Computed values

When Hf3SnO8 (space group Immm) is calculated with DFT (r2SCAN), the static permittivity is 21.6. As measured, Hf3SnO8 (alloy, Pbcn) has a static permittivity of 13 (dielectric measurement). We ran HSE06@PBE on tetragonal Ta2O5 (tantalum(V) oxide) (space group I4/mmm) (under 10 GPa) and found that its calculated smallest direct gap is 3.688 eV. In experiments on Ta2O5 (Amm2) at ambient pressure, the band gap is 4.0 eV (powder, diffuse reflectance). We ran DFT-PBE on rhombohedral aluminium carbide ((0001) in-plane biaxial strain of +1.6%) and found that its hole mass (harmonic mean over directions) is 0.699 m_e, its energy relative to the unstrained cell is 7.436 meV/atom and its mean in-plane stress, positive in tension is 6.216 GPa. We ran DFT-PBEsol on orthorhombic CdMgSe2 (space group Amm2) and found that its energy relative to the I-42d order is 0.535 meV/atom. When hexagonal dipalladium silicide (+1.2% uniaxial strain parallel to [1-100]) is calculated with PET-MAD-S 1.6 (machine-learned potential), the energy relative to the unstrained cell is 0.547 meV/atom and the uniaxial stress, positive in tension is 1.069 GPa. When trigonal HgS3Se3Zn5 (space group P3m1) is calculated with MACE-MPA-0 (machine-learned potential), the bulk modulus is 58 GPa. We ran PET-OMAD-S (machine-learned potential) on hexagonal BrK10N3 (space group P-6m2) and found that its volume is 35.6 Å³ per atom. We ran DFT (LDA) on tetragonal CoFe4Pt5 (space group P4/mmm) and found that its density of states within about 0.2 eV of the Fermi level is 0.870 states/eV per atom, its spin polarisation near the Fermi level is -37.65 % and its largest spin moment on one atom is 2.764 μB.